DFT results

Pb2ZrTiO6 [Pmm2] by BLYP (remark: doubtful: it relaxed to a cell whose proportions differ from the given one's by over 8%) → calculated band gap 2.53 eV
C1 Mg1 Se1 Sn1 [R3m], ε = -2.4% along [112̄0], all other strain components zero by LDA → calculated band gap 0.00 eV
Ga2 Y1 [P6/mmm] by GGA-PBE → unit cell dimension a 4.216 Å, lattice parameter c 4.118 Å, density ρ 5.983 g/cm3, ⟨dNN⟩ 2.685 Å; vs experiment: a = 4.197, c = 4.094 Å (polycrystal, powder X-ray diffraction)
Co4 Mo1 Ti1 [F4̄3m] by PET-OMat-S (machine-learned potential) → G_VRH 107.1 GPa, VRH Young's modulus 271.8 GPa, C11 313.9 GPa, C12 137.2 GPa, C44 121.8 GPa
Fe3 O6 S1 [R3] by SevenNet-0 (machine-learned potential) → softest optical mode frequency at q = 0 (negative if unstable) -25.20 cm-1
O8 Sr3 Tl1 V2 [Aem2] by PBE+U → unit cell dimension a 12.93 Å, b lattice parameter 7.737 Å, lattice parameter c 7.833 Å
Mn1 Pd2 Sb1 [P4/mmm], non-spin-polarized by PW91 (remark: doubtful: it includes the strain energy of another functional's geometry) → E − EFM (FM-initialized reference) 1210 meV per Mn atom
Ge1 Se2 [P3̄m1] by PBE+D3(BJ) → B0 36 GPa
NbN [Fm-3m] by GGA-PBEsol → average DOS within approximately ±0.2 eV of the Fermi level 0.433 states/eV per atom, mean carrier speed at the Fermi energy 9.005 10⁵ m/s
Al1 Au2 Co1 [P3m1], external pressure of 2.5 GPa by GGA-PBEsol → average DOS within approximately ±0.2 eV of the Fermi level 0.643 states/eV per atom, mean carrier speed at the Fermi energy 3.704 10⁵ m/s, electron spin polarization in an energy window around EF -37.94 %, maximum local spin moment 1.184 μ_B
Ge1 S1 Se1, two-dimensional crystal by GGA-PBE (remark: doubtful) → electron affinity (EA) 5.54 eV
rock-salt YSe [Fm-3m], -2% biaxial strain in the (001) plane by MACE-MPA-0 (machine-learned potential) → softest optical mode frequency at q = 0 (negative if unstable) 164.4 cm-1